Computed values

According to r2SCAN meta-GGA, Os2MnSb [Fm-3m] has a compression modulus of 239 GPa.
According to DFT (PBE), LiB6 [F-43m] has a compression modulus of 190 GPa.
As measured, LaNbO4 (C2/c) has a bulk modulus of 111 GPa (high-pressure study to 3.3 GPa). At the r2SCAN meta-GGA level, fergusonite LaNbO4 shows a compression modulus of 103 GPa.
According to r2SCAN meta-GGA, ThNiSi [P63/mmc] has a compression modulus of 128 GPa.
At the r2SCAN meta-GGA level, ScV2B6 [R-3m] shows a compression modulus of 254 GPa.
According to r2SCAN meta-GGA, BaMg4GeSi2 [P4/mmm] has a compression modulus of 55 GPa.
According to r2SCAN meta-GGA, TiNi2Cu [I4/mmm] has a compression modulus of 195 GPa.
According to r2SCAN+rVV10, Na5AuSb2 [Pmma] has a compression modulus of 25 GPa.
At the r2SCAN+rVV10 level, Ga(SO4)F [C2/c] shows a compression modulus of 87 GPa.
At the r2SCAN+rVV10 level, Ba2HgGe [Fm-3m] shows a compression modulus of 33 GPa.
At the r2SCAN meta-GGA level, Co3Ga2Al [P4/mmm] shows a compression modulus of 175 GPa.
At the r2SCAN meta-GGA level, ScCr2B4 [Immm] shows a compression modulus of 171 GPa.
According to r2SCAN+rVV10, Ba3V2O5I2 [I4/mmm] has a compression modulus of 44 GPa.
According to r2SCAN meta-GGA, SrNiIrSb2 [P4/nmm] has a compression modulus of 99 GPa.
According to r2SCAN meta-GGA, MoBi2 [I4/mcm] has a compression modulus of 100 GPa.
According to r2SCAN meta-GGA, ScCoH3 [Cmcm] has a compression modulus of 120 GPa.